Computed values

* TiPdCuZn (space group F-43m): r2SCAN meta-GGA plasma frequency ωp 4.22 eV, r.m.s. Fermi speed 3.50 ×10⁵ m/s, ρ0λ product 10.2 ×10⁻¹⁶ Ω m²
* Sr2Zn5Al3 (space group P-4m2): r2SCAN meta-GGA reflectance at 450 nm 59 %, reflectance at 550 nm 57 %, reflectance at 633 nm 62 %, reflectance at 650 nm 63 %
* Li3BiO3 (space group P-1): r2SCAN meta-GGA atomic volume 12.4 A^3/atom; vs experimental value: volume = 12.51 Å³/atom (diffraction)
* SrFeO2I (space group C2/m): r2SCAN+U hole eff. mass (b direction) 0.34 m_e, hole effective mass along the a axis 11 m_e
* HfRh2Pd (space group P4/mmm): r2SCAN meta-GGA reflectance at 450 nm 57 %, reflectance at 550 nm 45 %, reflectance at 633 nm 44 %, reflectance at 650 nm 46 %
* NiRh2Cu (space group P4mm): r2SCAN meta-GGA partial DOS of Ni 3d states at EF per eV and Ni atom 0.93, partial DOS of Rh 4d states at EF per eV and Rh atom 1.37, partial DOS of Cu 3d states at EF per eV and Cu atom 0.28
* Li4CdAl3 (space group P-4m2): r2SCAN meta-GGA CIE 1976 lightness 78, a* coordinate in CIELAB color space 0.00, CIELAB yellow-blue coordinate b* -7, chroma C* 7
* NaAg2AsS4 (space group I-42m): r2SCAN meta-GGA formation enthalpy -0.41 eV per atom
* Sc2Fe3Ru (space group R-3m): r2SCAN meta-GGA density of states at the Fermi energy 0.51 per eV per atom
* KNaEuTaO5 (space group P4/nmm): HSE06 hybrid DFT theoretical direct gap Eg^dir 3.58 eV
* NiZn5 (space group P-62m): r2SCAN meta-GGA (remark: metallic, and in good metals electrons carry most of the heat) B/G 2.51, longitudinal speed of sound 4.73 km s⁻¹, transverse sound velocity 2.41 km s⁻¹, Debye velocity 2.70 km s⁻¹, characteristic Debye temperature Θ 342 K, minimum lattice thermal conductivity 0.96 W/mK
* Sr2PdInO6 (space group P21/c): r2SCAN meta-GGA ρλ product along the least favorable axis 65.4 ×10⁻¹⁶ Ω m², spin polarization of the current -98 %
* Cs3Ag2I2Br3 (space group I4/mmm): r2SCAN+rVV10 shifted to the HSE06 gap theoretical optical absorption onset relative to Eg 1.79 eV, E_onset (direct absorption, α = 10/μm) 4.19 eV, direct-transition absorption coefficient α(589 nm) 0.00 per μm, ideal solar conversion efficiency of a 0.5 micron thick PV cell without phonon-assisted absorption 0.1 %
* Mg4PtAu3 (space group P4/mmm): r2SCAN meta-GGA C11 113 GPa, C12 95.6 GPa, C13 92.7 GPa, C33 118 GPa, C44 62.2 GPa, C66 63.1 GPa
* Cu8Au2Si (space group C2/m): r2SCAN meta-GGA imaginary part of the dielectric constant due to interband transitions at 0.5 eV 121, imaginary part of the dielectric constant due to interband transitions at 0.75 eV 56, imaginary part of the dielectric constant due to interband transitions at 1 eV 31, imaginary part of the dielectric constant due to interband transitions at 1.25 eV 16, imaginary part of the dielectric constant due to interband transitions at 1.5 eV 9.7, imaginary part of the dielectric constant due to interband transitions at 2 eV 8.0
* Y2Ni4GaSn3 (space group P-4m2): r2SCAN meta-GGA Y 4d orbital occupancy per atom 2.1, centre of gravity of the occupied Y 4d states with respect to the Fermi energy -2.37 eV, Ni 3d orbital occupancy per atom 8.9, centre of gravity of the occupied Ni 3d states with respect to the Fermi energy -1.83 eV, Ga 4s orbital occupancy per atom 1.2, centre of gravity of the occupied Ga 4s states with respect to the Fermi energy -6.65 eV